Ga2BiSb in I-42d was studied in PBE, where its mean atomic volume equals 31.7 Å³ per atom.
cesium molybdenum fluoride (Cs3MoF6) in #162 was studied in PBE, where its mean atomic volume equals 32.6 Å³ per atom.
YPdIn2 intermetallic in #63 was studied in r2SCAN, where its mean atomic volume equals 22.0 Å³ per atom.
Within PBE, Sc3MgB2O4 in #160 is found to have a mean atomic volume of 11.8 Å³ per atom.
Measurements on LiGaGe (P63mc) find a volume of 17.07 Å³/atom (diffraction). Within r2SCAN, lithium gallium germanide (LiGaGe) in #216 is found to have a mean atomic volume of 17.5 Å³ per atom.
Within PBEsol, titanium copper phosphide (Ti5CuP3) in #38 is found to have a mean atomic volume of 13.7 Å³ per atom.
Within r2SCAN+rVV10, ZnCP2 in #122 is found to have a mean atomic volume of 14.0 Å³ per atom.
Within r2SCAN, Cr2RhIr intermetallic in #194 is found to have a mean atomic volume of 13.7 Å³ per atom.
TiNbH6 in Pm-3 was studied in r2SCAN, where its mean atomic volume equals 6.0 Å³ per atom.
HfZr5Rh3 intermetallic in #69 was studied in r2SCAN, where its mean atomic volume equals 19.8 Å³ per atom.
Experimentally, MoO3 (Pnma) has a volume of 12.68 Å³/atom (diffraction). Within r2SCAN, β-MoO3 is found to have a mean atomic volume of 13.6 Å³ per atom.
Within r2SCAN+rVV10, EuPF6Cl in #129 is found to have a mean atomic volume of 14.1 Å³ per atom.
Within r2SCAN+U+rVV10, rubidium chromium chloride (RbCrCl3) in #15 is found to have a mean atomic volume of 25.9 Å³ per atom.
Measurements on CsAgCl2 (Cmcm) find a volume of 29.84 Å³/atom (diffraction). CsAgCl2 in I-4m2 was studied in r2SCAN, where its mean atomic volume equals 30.8 Å³ per atom.
Within HSEsol, Cs2Ba3GeCl4 in Immm is found to have a mean atomic volume of 37.5 Å³ per atom.
cesium tantalum telluride (Cs3TaTe4) in #36 was studied in PBE, where its mean atomic volume equals 50.8 Å³ per atom.